First-principles data

[DFT (PBE)] SrCa3Hg2Sn2 (P-4m2): lattice parameter along the a axis = 5.535 angstrom, lattice parameter c = 7.733 angstrom
[PET-OMat-S (machine-learned potential)] LaMn2Ge2 (I4/mmm, no. 139), neutral La-site vacancy (V_La), 25-site supercell, all Δμ = 0 relative to the elemental phases: ΔE_f = 3.77 eV
[DFT (PBEsol)] La2LuScO6 (P3m1, no. 156): average electron effective mass = 1.27 m0
[MACE-MPA-0 (machine-learned potential)] YInN2 (R-3m, no. 166), neutral N-site vacancy (V_N), 28-site supercell, all Δμ = 0 relative to the elemental phases: ΔE_f = 2.11 eV
[DFT (LDA)] HP3-silicon disulfide(110) surface, 13.6 Å thin film: conduction band minimum below the vacuum level = 4.54 eV
[DFT (PBEsol)] wurtzite aluminum nitride (P63mc, no. 186), substitutional Sc on the Al site (Sc_Al), 1 of 18 replaced: lattice parameter along the a axis = 3.138 angstrom, lattice parameter c = 4.996 angstrom, average nearest-neighbor distance at the 4-coordinate dopant site = 2.046 angstrom, ΔV/V (per-atom volumes) = 1.802 %
[DFT (PBE)] InAlPSb(11-20) surface (R3m, no. 160), 8.6 Å thin film: specific surface energy = 0.52 J/m^2
[SevenNet-l3i5 (machine-learned potential)] L10 PdPt, neutral Pd-site vacancy (V_Pd), in the platinum-rich limit, using a cell of 32 atoms: ΔE_f = 0.80 eV
[DFT (PBEsol)] TaCr4NbC6 (Pmmm, no. 47): electronic density of states near the Fermi level (within about 0.4 eV) = 0.731 states/eV per atom, spin polarization ratio near the Fermi energy = 34.83 %, maximum site-projected spin moment = 1.411 μB
[DFT (PBEsol)] Fe7Ni (Cmmm, no. 65), neutral Fe-on-Ni antisite (Fe_Ni), 32 atoms per supercell: mean outward relaxation of the nearest neighbours around the defect = -0.016 angstrom, largest displacement magnitude among host-lattice atoms = 0.023 angstrom
[PET-OMat-S (machine-learned potential)] iron monoboride (FeB) (Cmcm, no. 63), (001) surface plane, 10.3 Å thin film: specific surface energy = 3.03 J/m^2
[GFN1-xTB (tight binding)] MoNbSe4 (P-6m2, no. 187), neutral Se-site vacancy (V_Se) (next to 3 Mo), 24 atoms per supercell (remark: doubtful: it relaxed to a cell whose proportions differ from the given one's by over 8%): electronic density of states near the Fermi level (within about 0.4 eV) = 0.649 states/eV per atom
[DFT (PBE)] Sr2AgAuP2 (P-6m2, no. 187): lattice parameter along the a axis = 4.395 angstrom, lattice parameter c = 8.472 angstrom
[WC] LiAg3 (Fm-3m, no. 225) (remark: doubtful: it includes the strain energy of another functional's geometry): enthalpy of mixing ΔH_mix with respect to pure Im-3m lithium and Im-3m silver = -141.8 meV atom⁻¹
[hybrid DFT (HSE06)] zinc metastannate (ZnSnO3) (C2/m, no. 12), substitutional Ga on the Sn site (Ga_Sn), with 16.7% gallium: computed widest DOS gap near the Fermi level E_F = 2.089 eV, computed gap between the highest occupied and lowest unoccupied levels = 0.961 eV, total magnetization of the cell = 1 μB, maximum site-projected spin moment = 0.514 μB; vs observed: undoped ZnSnO3 (R-3): optical gap = 3.7 eV (at an unstated temperature, by optical absorption)
[DFT (r2SCAN)] CdZn5STe5 (P3m1, no. 156), substitutional Al on the Cd site (Al_Cd), 1 of 4 replaced: lattice parameter along the a axis = 4.281 angstrom, lattice parameter c = 21.21 angstrom, average nearest-neighbor distance at the 4-coordinate dopant site = 2.666 angstrom, ΔV/V (per-atom volumes) = -0.129 %